β′-AlTiNi2
functional: PBEsol
enthalpy of formation: -0.64 eV atom⁻¹

gamma-Si3N4
functional: r2SCAN
remark: doubtful: it includes the strain energy of another functional's geometry
enthalpy of formation: -1.06 eV atom⁻¹
measured: formation enthalpy -776 kJ/mol (powder, oxide melt drop solution calorimetry)